DFT results

With PBEsol, we obtain for CoPt₃Ni₂ [C2/m] (+1.5% isotropic strain within the (001) plane) a lattice parameter along the a axis of 8.679 angstrom, a lattice parameter b of 2.714 angstrom, a lattice constant c of 7.381 angstrom, a mass per unit volume of 15.93 g/cm³, a nearest-neighbor distance averaged over all atoms of 2.625 angstrom and a minimum distance from Pt to its nearest neighbors of 2.624 angstrom.
Calculations on TaNb₂N₃ [Amm2] (+0.75% axial strain in the [100] direction) with PBEsol yield a lattice parameter along the a axis of 2.884 angstrom, a lattice parameter b of 2.927 angstrom, a lattice constant c of 15.21 angstrom, a mass per unit volume of 10.57 g/cm³, a nearest-neighbor distance averaged over all atoms of 2.215 angstrom and a minimum distance from N to its nearest neighbors of 2.206 angstrom.
With r2SCAN, we obtain for TaNb6N7 [R-3] a lattice parameter along the a axis of 8.325 angstrom, a lattice constant c of 7.536 angstrom, a mass per unit volume of 9.213 g/cm³, a nearest-neighbor distance averaged over all atoms of 2.141 angstrom, a minimum distance from Ta to its nearest neighbors of 2.118 angstrom and a maximum first-shell Ta–neighbour separation r_max of 2.118 angstrom.
With PBE, we obtain for Ba3TiO5 [I4/mcm] a lattice parameter along the a axis of 7.424 angstrom, a lattice constant c of 11.98 angstrom, a mass per unit volume of 5.430 g/cm³, a nearest-neighbor distance averaged over all atoms of 2.245 angstrom, a minimum distance from O to its nearest neighbors of 1.827 angstrom and a maximum first-shell O–neighbour separation r_max of 2.995 angstrom.
Calculations on a 2D slab of germanium selenide (uniaxially strained in-plane by +2%, normal to a shortest lattice vector) with PBEsol yield a lattice parameter along the a axis of 3.911 angstrom, a lattice parameter b of 4.132 angstrom, a nearest-neighbor distance averaged over all atoms of 2.508 angstrom, a thickness d from the bottommost to the topmost atom of 2.627 angstrom, a minimum distance from Se to its nearest neighbors of 2.508 angstrom and a maximum first-shell Se–neighbour separation r_max of 2.653 angstrom.
Calculations on FePSe₃ [R-3] (-1% isotropic strain within the (0001) plane) with PBE+D3(BJ) (remark: doubtful) yield a lattice parameter along the a axis of 6.098 angstrom, a lattice constant c of 17.37 angstrom, a mass per unit volume of 5.765 g/cm³, a nearest-neighbor distance averaged over all atoms of 2.297 angstrom, a minimum distance from Fe to its nearest neighbors of 2.377 angstrom and a maximum first-shell Fe–neighbour separation r_max of 2.393 angstrom.
With r2SCAN, we obtain for LaNiGa₂ [Cmmm] a lattice parameter along the a axis of 4.230 angstrom, a lattice parameter b of 17.58 angstrom, a lattice constant c of 4.240 angstrom, a mass per unit volume of 7.101 g/cm³, a nearest-neighbor distance averaged over all atoms of 2.633 angstrom and a minimum distance from La to its nearest neighbors of 3.225 angstrom.
Calculations on La₂NiTiO₆ [P4/mmm] (at 6 GPa) with PBEsol yield a lattice parameter along the a axis of 3.845 angstrom, a lattice constant c of 7.569 angstrom, a mass per unit volume of 7.129 g/cm³ and a nearest-neighbor distance averaged over all atoms of 2.045 angstrom.
With PBE+U, we obtain for Eu₂Pd₅AlSi₄ [Pmmm] a lattice parameter along the a axis of 4.153 angstrom, a lattice parameter b of 5.274 angstrom and a lattice constant c of 9.705 angstrom.
Calculations on GeAl [Cmmm] with PBEsol yield a lattice parameter along the a axis of 2.849 angstrom, a lattice parameter b of 5.024 angstrom, a lattice constant c of 4.866 angstrom, a mass per unit volume of 4.750 g/cm³ and a nearest-neighbor distance averaged over all atoms of 2.819 angstrom.
With r2SCAN, we obtain for La₂ScAlO₆ [I4/m] (+1% isotropic strain within the (001) plane) a lattice parameter along the a axis of 5.579 angstrom, a lattice constant c of 7.835 angstrom, a mass per unit volume of 6.070 g/cm³, a nearest-neighbor distance averaged over all atoms of 2.040 angstrom, a minimum distance from La to its nearest neighbors of 2.493 angstrom and a maximum first-shell La–neighbour separation r_max of 2.791 angstrom.
Calculations on Lu₃Al₅VO₁₄ [P321] with PBE+U yield a lattice parameter along the a axis of 7.778 angstrom and a lattice constant c of 4.924 angstrom.
As measured, unstrained Hf6NiSb2 (P-62m) has a = 7.64, c = 3.641 Å (polycrystal, powder XRD). Calculations on Hf₆NiSb₂ [P-62m] (+0.5% isotropic strain within the (0001) plane) with PBEsol yield a lattice parameter along the a axis of 7.661 angstrom, a lattice constant c of 3.556 angstrom, a mass per unit volume of 12.62 g/cm³, a nearest-neighbor distance averaged over all atoms of 2.774 angstrom, a minimum distance from Ni to its nearest neighbors of 2.561 angstrom and a maximum first-shell Ni–neighbour separation r_max of 2.561 angstrom.
With r2SCAN, we obtain for Hf₂VC₃ [P2/m] a lattice parameter along the a axis of 5.491 angstrom, a lattice parameter b of 3.185 angstrom, a lattice constant c of 7.767 angstrom, a mass per unit volume of 10.86 g/cm³, a nearest-neighbor distance averaged over all atoms of 2.217 angstrom and a conventional-cell β of 90.18 degrees.
When LaIrIn5 (P4/mmm) is measured, a = 4.69 Å (single crystal, single-crystal X-ray diffraction). With PBEsol, we obtain for LaIrIn₅ [P4/mmm] a lattice parameter along the a axis of 4.680 angstrom, a lattice constant c of 7.533 angstrom, a mass per unit volume of 9.111 g/cm³, a nearest-neighbor distance averaged over all atoms of 2.910 angstrom, a minimum distance from La to its nearest neighbors of 3.283 angstrom and a maximum first-shell La–neighbour separation r_max of 3.309 angstrom.
Calculations on TiNi₁₅Al₄ [P4/mmm] with PBEsol yield a lattice parameter along the a axis of 3.531 angstrom, a lattice constant c of 17.56 angstrom, a mass per unit volume of 7.858 g/cm³, a nearest-neighbor distance averaged over all atoms of 2.484 angstrom, a minimum distance from Al to its nearest neighbors of 2.475 angstrom and a maximum first-shell Al–neighbour separation r_max of 2.497 angstrom.
Experiment gives unstrained BaCdAsF (P4/nmm) a = 4.401 Å (powder). With PBEsol, we obtain for BaCdAsF [P4/nmm] (+1% axial strain in the [001] direction) a lattice parameter along the a axis of 4.367 angstrom, a lattice constant c of 9.505 angstrom, a mass per unit volume of 6.295 g/cm³, a nearest-neighbor distance averaged over all atoms of 2.700 angstrom, a minimum distance from Ba to its nearest neighbors of 2.633 angstrom and a maximum first-shell Ba–neighbour separation r_max of 2.633 angstrom.
Calculations on NaSrHg2 [Fm-3m] with PBEsol yield a lattice parameter along the a axis of 7.626 angstrom, a mass per unit volume of 7.665 g/cm³ and a nearest-neighbor distance averaged over all atoms of 3.302 angstrom.
In the lab, PtTe2 (CdI2 type, P-3m1) at ambient pressure shows a = 4.018, c = 5.212 Å. In the lab, PtTe2 (moncheite, P-3m1) at ambient pressure shows a density of 10.16 g/cm³. Calculations on platinum ditelluride [P-3m1] (at 3 GPa) with PBE+D3(BJ) yield a lattice parameter along the a axis of 4.025 angstrom, a lattice constant c of 4.959 angstrom, a mass per unit volume of 10.75 g/cm³, a nearest-neighbor distance averaged over all atoms of 2.688 angstrom, a minimum distance from Te to its nearest neighbors of 2.688 angstrom and a maximum first-shell Te–neighbour separation r_max of 2.688 angstrom.
With PBE, we obtain for Li3SiC2 [Imm2] a lattice parameter along the a axis of 3.971 angstrom, a lattice parameter b of 5.649 angstrom, a lattice constant c of 16.28 angstrom, a mass per unit volume of 1.327 g/cm³ and a nearest-neighbor distance averaged over all atoms of 1.872 angstrom.
In experiments on Si2CN4 (Aea2), a = 5.44, b = 13.58, c = 4.81 Å (powder, diffraction, on the paper's own axes). With PBE, we obtain for Si₂CN₄ [Aea2] (+1% isotropic strain within the (001) plane) a lattice parameter along the a axis of 5.583 angstrom, a lattice parameter b of 14.15 angstrom, a lattice constant c of 4.870 angstrom, a mass per unit volume of 2.145 g/cm³, a nearest-neighbor distance averaged over all atoms of 1.507 angstrom and a minimum distance from Si to its nearest neighbors of 1.711 angstrom.
Experiment gives unstrained Sc2H3P3O9 (P63/m) a = 8.306, c = 7.697 Å (293 K, diffraction). With PBE, we obtain for Sc2H3P3O9 [P63/m] (+0.75% biaxial strain in the (0001) plane) a lattice parameter along the a axis of 8.608 angstrom, a lattice constant c of 7.789 angstrom, a mass per unit volume of 2.192 g/cm³, a nearest-neighbor distance averaged over all atoms of 1.551 angstrom, a minimum distance from Sc to its nearest neighbors of 2.026 angstrom and a maximum first-shell Sc–neighbour separation r_max of 2.222 angstrom.
Calculations on TiGeSi₂N₄O₂ [P1] (+1% axial strain in the [010] direction) with PBEsol yield a lattice parameter along the a axis of 5.061 angstrom, a lattice parameter b of 5.545 angstrom, a lattice constant c of 5.495 angstrom, a mass per unit volume of 3.216 g/cm³, a nearest-neighbor distance averaged over all atoms of 1.713 angstrom and a minimum distance from Ti to its nearest neighbors of 1.815 angstrom.
With PBE, we obtain for BiRuO₃ [R3c] (+0.8% isotropic strain within the (0001) plane) a lattice parameter along the a axis of 5.842 angstrom, a lattice constant c of 12.60 angstrom, a mass per unit volume of 9.579 g/cm³, a nearest-neighbor distance averaged over all atoms of 2.137 angstrom, a minimum distance from O to its nearest neighbors of 2.073 angstrom and a maximum first-shell O–neighbour separation r_max of 2.088 angstrom.